Calculated properties

r2SCAN+rVV10 predicts that NiAs-type VTe has a volume of 23 Å^3/atom. As measured, VTe (P63/mmc) has a volume of 20.61 Å³/atom (diffraction).
r2SCAN+rVV10 predicts that Mg2 Se5 W1 (P1̄) has a volume of 22 Å^3/atom.